InCl3 (#12) by r2SCAN0 => lattice parameter a 6.456 Å, b-axis length 11.171 Å, c-axis length 6.531 Å, β 108.30 degrees [observed: a = 6.415, b = 11.09, c = 6.292 Å (229.99 K, X-ray diffraction, on the paper's own axes)]
Cr3B4 (#71) by PBE0 => lattice parameter a 2.926 Å, b-axis length 3.138 Å, c-axis length 12.960 Å [observed: a = 2.949, b = 2.992 Å (powder, X-ray diffraction, on the paper's own axes)]
α-La by vdW-DF-cx => lattice parameter a 3.659 Å, c-axis length 11.696 Å [observed: a = 3.774, c = 12.171 Å (α, hP4, 298 K)]
zinc blende BN by AM05 => lattice parameter a 3.605 Å [observed: a = 3.615 Å (zincblende, 298 K)]
Heusler Co2TiSn (Fm-3m) by r²SCAN => lattice parameter a 6.057 Å [observed: a = 6.07 Å (L2_1 full Heusler)]
BaNiF4 (#36) by PBE0 => lattice parameter a 4.152 Å, b-axis length 14.685 Å, c-axis length 5.842 Å [observed: a = 4.14 Å (on the paper's own axes)]
hexagonal Fe2P by optB88-vdW => lattice parameter a 5.805 Å, c-axis length 3.439 Å [observed: a = 5.864, c = 3.456 Å (Fe2P type)]
α-Ti3AlC2 by LDA => lattice parameter a 3.028 Å, c-axis length 18.338 Å [observed: a = 3.07, c = 18.57 Å (MAX phase)]
CePt (#63) by r2SCANh => lattice parameter a 3.925 Å, b-axis length 11.224 Å, c-axis length 4.448 Å [observed: a = 3.884, b = 10.845, c = 4.516 Å (diffraction, on the paper's own axes)]
W5B21 (#176) by revTPSS => lattice parameter a 8.954 Å, c-axis length 6.311 Å
distorted inverse spinel LiCuVO4 by RPBE (remark: it relaxed far from the starting structure) => lattice parameter a 5.549 Å, b-axis length 5.594 Å, c-axis length 11.982 Å [observed: a = 5.645, b = 5.8, c = 8.747 Å (X-ray diffraction, on the paper's own axes)]
melilite-type Ca2ZnSi2O7 by B3LYP => lattice parameter a 7.890 Å, c-axis length 5.050 Å [observed: a = 7.87, c = 5.01 Å (melilite type, tetragonal)]